Calculated properties

Formula; Symmetry; Case; Method; Remark; Result; measured
CrKS2O8; P-3, No. 147; vanadium on the S site, 1 out of 6; HSE06; -; "lattice constant a 4.881 Å; unit cell dimension c 8.206 Å; average bond length at the dopant site (4 nearest neighbors) 1.693 Å; relative change in mean atomic volume 2.898 %"; -
Nb2Te3; P21/m, No. 11; neutral vacancy on the Nb sublattice (8-fold site), Te-rich case, periodic cell with 30 atoms; PBEsol; doubtful: it relaxed to a cell whose proportions differ from the given one's by over 8%; defect formation energy 0.2 eV; -
In3Al2P5; Cm; (010) surface, 6.1 Å film; r2SCAN; -; γ_surf 0.9 J/m2; -
Rh3Ru; Pm-3m, No. 221; (111) surface, 8.7-Å-thick slab; optB88-vdW; doubtful; electronic density of states near the Fermi level (within about 0.2 eV) 1.338 states/eV per atom; -
NaKS; P4/nmm, No. 129; neutral vacancy on the K sublattice, 24-atom supercell, referenced to the pure elements; AM05; doubtful: it includes the strain energy of another functional's geometry; defect formation energy 2.9 eV; -
AuPd2Ba; R-3m, No. 166; (10-10) surface, 6.7-Å-thick slab; optB88-vdW; -; work function Φ 3.6 eV; -
In2Ga2STe3; R3m; -; HISS; -; computed energy gap 0.0 eV; -
tellurium (Te); Pm-3m, No. 221; (110) surface, 8.9-Å-thick slab; PET-MAD-S 1.6 (machine-learned potential); -; γ_surf 0.4 J/m2; -
In2Al3LiS4Se4; P-4, No. 81; -; PBEsol; doubtful: two programs disagree under PBEsol; hole eff. mass (directional harmonic avg.) 1.545 mₑ; -
Ag5Au2; C2/m; -; PBEsol; -; "unit cell dimension c 16.56 Å; theoretical density 13.24 g/cm³; average nearest-neighbor distance 2.850 Å; mean bond length at the Au site for 12-fold coordination 2.883 Å"; -
Ga3SiCN3; Pm, No. 6; neutral N-on-Ga antisite (site 1 of 3), 32-atom supercell, referenced to the pure elements; MS-B86bl; doubtful: it includes the strain energy of another functional's geometry; defect formation energy 6.6 eV; -
Ti6O; Cmmm; -; r2SCAN; -; V/N 15 Å3/atom; Ti6O (P-31m): volume = 15.43 Å³/atom (diffraction)
Ir2Mg2Si; P4/mbm, No. 127; (100) surface, 12.2-Å-thick slab; HSE06; doubtful: it includes the strain energy of another functional's geometry; γ_surf 2.0 J/m2; -
divanadium pentoxide (V2O5); Cc, No. 9; neutral vacancy on the O sublattice (site 3 of 5), calculated in a cell of 28 atoms; PBEsol; -; "M_tot per cell 2 Bohr magnetons; largest local magnetic moment (spin contribution) 0.397 Bohr magnetons"; -
GaIn4Te3Se2; R-3m, No. 166; (11-20) surface, 4.2-Å-thick slab; WC; doubtful: it includes the strain energy of another functional's geometry; γ_surf 0.3 J/m2; -
TlBi2Cl7; P-1; neutral Cl vacancy (site 5 of 7), 40-atom cell; PBEsol; -; "average nearest-neighbor outward relaxation at the defect site 0.517 Å; largest displacement magnitude among host-lattice atoms 1.136 Å"; -
Pd3Te2; Ibam; -; PBEsol+DMFT; -; "maximum dynamically screened moment of a d shell in the paramagnetic state 0.025 Bohr magnetons; largest equal-time local magnetic moment of any d shell 0.734 Bohr magnetons; mass enhancement m*/m 1.042"; -
Pr2BiO2; I4/mmm; (101) surface, 7.6 Å film; PBEsol; doubtful; net spin moment 0.8 μB per atom; -
BiCdBaF; -; film with its surfaces parallel to the (100) planes, thickness ≈ 9 Å, indices referred to the ordered cell; r2SCAN; -; E_vac − E_CBM 2.2 eV; -
SnI2O6F2; -; P on the O site (site 1 of 3) in a sheet, 1 out of 18; HISS; -; "computed largest gap near E_F 3.383 eV; computed HOMO-LUMO gap 3.383 eV; M_tot per cell 1 Bohr magnetons; largest local magnetic moment (spin contribution) 0.577 Bohr magnetons"; -
Rh3Sn; P63/mmc; -; PBEsol; -; formation energy from the elements -0.3 eV/atom; -
Mo2Si5C7; R3m; In substituting for Mo (site 2 of 2), 25% In; MS-PBEl; -; electronic density of states near the Fermi level (within about 0.4 eV) 0.211 states/eV per atom; -
Cu3Y2Si; Fmmm, No. 69; neutral vacancy on the Cu sublattice (site 1 of 2), calculated in a cell of 36 atoms; r2SCAN; -; electronic density of states near the Fermi level (within about 0.4 eV) 0.565 states/eV per atom; -
Al2Ga4P3Sb3; P3m1, No. 156; neutral vacancy on the Al sublattice (next to 3 P and 1 Sb), calculated in a cell of 36 atoms; HSE06; -; computed HOMO-LUMO gap 0.000 eV; -